Calculated properties

| crystal | symmetry | case | experiment | functional | remark | result |
|---|---|---|---|---|---|---|
| Mn2NiAuSb2 | R3m | (11-20) surface, 8.6 Å film | - | DFT (PBE) | doubtful: it includes the strain energy of another functional's geometry | surface energy per unit area 0.94 J/m2 |
| Ta3SnS6 | P63/mcm | neutral Sn-on-S antisite, 40-atom cell, from the pure elements | - | PET-OMAD-S (machine-learned potential) | - | formation enthalpy 3.01 eV |
| Pb₅S₄Se | R3̄m, #166 | - | - | DFT (PBEsol) | - | average volume per atom 26.2 Å³ per atom |
| Pt2S2SeTe | P3m1 | sheet, 3 layers | - | PBE+D3(BJ) | - | mean nearest-neighbor separation 2.496 Å; separation of the outermost nuclei along the surface normal 26.85 Å; average interlayer spacing 9.621 Å |
| B₂CoFe | I4̄m2, #119 | Cu atom occupying a Co lattice site (Cu_{Co}), 12.5% Cu-doped | - | DFT (PBEsol) | - | length of lattice vector a 2.912 Å; cell parameter along the c axis 14.58 Å; ⟨d_NN⟩ (dopant site, 7-fold coordination) 2.178 Å; change in cell volume per atom 0.359 % |
| HfRu | - | slab model of the (110) surface, t ≈ 11 Å, outermost Hf atoms replaced with Li | - | DFT (PBEsol) | - | DOS near E_F (about ±0.2 eV) 0.739 states/eV per atom |
| (001)-oriented Br₂Na₄O surface | I4/mmm, #139 | thickness t = 21.8 Å | - | SevenNet-l3i5 (machine-learned potential) | - | surface energy per unit area 0.13 J/m2 |
| AlGaSb2 | P-4m2 | - | - | PET-OMat-S (machine-learned potential) | - | modulus of rigidity (Hill average) 29.87 GPa; Hill Young's modulus E_H 74.24 GPa; ΔE_mix vs. F4̄3m GaSb and F4̄3m AlSb 1.930 meV/atom; Poisson's ratio ν_H in the Hill approximation 0.243; polycrystalline P-wave velocity 4.332 km/s; aggregate shear-wave velocity V_S 2.525 km/s |
| C54 TiSi2 | Fddd | (010) surface, 10.3 Å film | - | DFT (PBEsol) | doubtful: it includes the strain energy of another functional's geometry | surface energy per unit area 2.16 J/m2 |
| C₃GeSi₃Sn | Cm, #8 | - | - | DFT (PBE) | - | formation energy per atom 0.26 eV/atom |
| GeLuNbO₈Si | I4̄m2, #119 | - | - | DFT (PBE) | - | m_h* (harmonic average over directions) 5.750 m₀; modulus of rigidity (Hill average) 87.34 GPa; Hill Young's modulus E_H 227.3 GPa; elastic tensor component C11 342.6 GPa; elastic tensor component C12 64.94 GPa; elastic tensor component C13 130.6 GPa |
| ellisite (AsS₃Tl₃) | - | - | volume = 26.41 Å³/atom (diffraction) | DFT (r2SCAN) | - | average volume per atom 27.6 Å³ per atom |
| Bi₂Te₃ | R3̄m, #166 | freestanding sheet, N = 2 layers | Bi2Te3 (R-3m): ionisation energy = 5.3 eV (photoemission threshold) | hybrid DFT (HSE06) | - | ionization potential 5.22 eV |
| CuFeO₆Ti₂ | R3, #146 | - | - | DFT (r2SCAN) | - | maximum site-projected spin moment 3.832 μB |
| (112̄0)-oriented Al₄As₄GaP surface | R3m, #160 | thickness t = 8.0 Å | - | DFT (r2SCAN) | - | CBM depth below vacuum 4.12 eV |
| SiSn | R3m, #160 | - | - | DFT (PBEsol) | - | length of lattice vector a 4.213 Å; cell parameter along the c axis 41.85 Å |
| (010)-oriented MgO₂Zn surface | Pmc2₁, #26 | thickness t = 11.2 Å | MgO2Zn (alloy, P63mc): band gap = 4.5 eV (film) | revPBE+D3(BJ) | - | theoretical minimum vertical band gap 1.810 eV |
| (101̄0)-oriented AgCl₂Li surface | R3̄m, #166 | thickness t = 5.4 Å | - | HSE03 | - | CBM depth below vacuum 3.25 eV |
| (110)-oriented CoCuNi₂ surface | Pmm2, #25 | thickness t = 4.0 Å | - | DFT (PBEsol) | - | DOS near E_F (about ±0.2 eV) 1.276 states/eV per atom; spin polarization P close to the Fermi level -68.90 %; maximum site-projected spin moment 1.835 μB |
| ScGaO3 | Pnma | (100) surface, 8.1 Å film | - | CHGNet 0.3.0 (machine-learned potential) | - | surface energy per unit area 0.97 J/m2 |
| BiSbTe3 | R3m | sheet, 3 layers | - | PBE+D3(BJ) | - | theoretical minimum vertical band gap 0.350 eV |
| Br₁₁Cl₄Li₁₆S | P1, #1 | - | - | DFT (PBE) | - | maximum site-projected spin moment 0.397 μB |
| (010)-oriented Cd₃Se₂Te₂Zn surface | Cm, #8 | thickness t = 8.9 Å | - | rSCAN | - | CBM depth below vacuum 4.04 eV |
| ScNbSi2 | Pmc21 | neutral Si vacancy (next to 3 Nb, 4 Sc and 2 Si), 32-atom cell | - | DFT (r2SCAN) | - | DOS near E_F (about ±0.4 eV) 0.440 states/eV per atom |